{"formula": "LaPtGa", "sg": "P63/mmc", "xc": "SevenNet-l3i5 (machine-learned potential)", "V/N [Å^3/atom]": 22.9}
{"formula": "PbGe8Si3", "sg": "P3m1", "case": "under 2 GPa", "xc": "PET-OMAD-S (machine-learned potential)", "V/N [Å^3/atom]": 22.6}
{"formula": "InGa2P2As", "sg": "I-4m2", "case": "at 0.5 GPa", "xc": "DFT (PBEsol)", "V/N [Å^3/atom]": 22.5}
{"formula": "NiCu", "sg": "Pmmn", "xc": "hybrid DFT (HSE06)", "remark": "doubtful", "V/N [Å^3/atom]": 11.8}
{"formula": "Ca4Cd", "sg": "I4/m", "xc": "DFT (r2SCAN)", "V/N [Å^3/atom]": 37.1}
{"formula": "HfPt", "sg": "P4/nmm", "xc": "SOGGA", "V/N [Å^3/atom]": 18.1, "observed": "HfPt (Pm-3m): volume = 16.85 Å³/atom (diffraction)"}
{"formula": "CsRbAu2Te2Se4", "sg": "C2", "xc": "DFT (PBEsol)", "V/N [Å^3/atom]": 31.1}
{"formula": "HfZr3N", "sg": "Pm-3m", "xc": "SCAN", "V/N [Å^3/atom]": 18.7}